* α-GeSe, 2D sheet, 1L: rev-vdW-DF2 electron affinity 3.54 eV; vs measured: GeSe (Pnma): electron affinity = 4.27 eV (ionisation energy less the band gap)